Computed values

rock salt SnSe [Fm$\bar{3}$m, cubic], -1.2% biaxial strain in the (110) plane
functional: LDA
V/N: 25.1 A^3/atom
experiment: unstrained SnSe (Fm-3m): volume 27.27 Å³/atom (diffraction)

orthorhombic ordered Mg$_{0.75}$Zn$_{0.25}$O [Imm2, orthorhombic], -2% uniaxial strain along [100]
functional: rSCAN
hole effective mass (harmonic mean over directions): 2.064 m₀